First-principles data

PuHICl (R3m) by r²SCAN+rVV10 → ΔE to next VB (same spin) 0.00 eV
praseodymium metaphosphate (PrP<sub>3</sub>O<sub>9</sub>) (C222<sub>1</sub>) by r2SCAN → number of electrons in occupied 5d states per Pr atom 1.1, centroid of the occupied Pr 5d PDOS (E<sub>VBM</sub> = 0) -3.66 eV, number of electrons in occupied 3p states per P atom 1.1, centroid of the occupied P 3p PDOS (E<sub>VBM</sub> = 0) -5.85 eV, number of electrons in occupied 2p states per O atom 5.0, centroid of the occupied O 2p PDOS (E<sub>VBM</sub> = 0) -2.96 eV
silver tin telluride (Ag<sub>3</sub>SnTe<sub>2</sub>) (C2/m) by r²SCAN+rVV10 → average atomic basin volume of silver from Bader analysis 22.1 Å^3, average atomic basin volume of tin from Bader analysis 31.0 Å^3, average atomic basin volume of tellurium from Bader analysis 33.6 Å^3
ZrTiAg (P4/nmm) by r2SCAN → bulk modulus 110 GPa
tantalum manganese boride (Ta<sub>2</sub>MnB<sub>2</sub>) (P4/mbm) by r2SCAN → plasma frequency 2.84 eV, root-mean-square Fermi velocity 2.89 ×10⁵ m/s, λ × ρ<sub>0</sub> 19.4 ×10⁻¹⁶ Ω m², minimum plasma frequency 2.63 eV, maximum plasma frequency 3.21 eV, best-axis ρλ 14.8 ×10⁻¹⁶ Ω m²
Sc-Mo-Fe compound Sc<sub>2</sub>MoFe<sub>3</sub> (P6<sub>3</sub>/mmc) by r2SCAN → Sc-site V<sub>zz</sub> 0.32 ×10²¹ V/m², asymmetry parameter η of the Sc EFG tensor 0.00, magnitude of e²qQ/h at the Sc site 1.69 MHz, Sc NQR frequency ν<sub>NQR</sub> (highest line) 0.362 MHz, Mo-site V<sub>zz</sub> -9.24 ×10²¹ V/m², asymmetry parameter η of the Mo EFG tensor 0.00
ordered AuGa<sub>0.5</sub>Al<sub>1.5</sub> (P-4m2) by r2SCAN → average net Bader charge per Au atom -3.05 e, average net Bader charge per Ga atom 0.46 e, average net Bader charge per Al atom 1.88 e
Fe-Sn compound Fe<sub>3</sub>Sn (Pmmn) by r2SCAN → cell volume per atom 14.2 Å3/atom [expt.: Fe3Sn (P63/mmc): volume = 13.98 Å³/atom (diffraction)]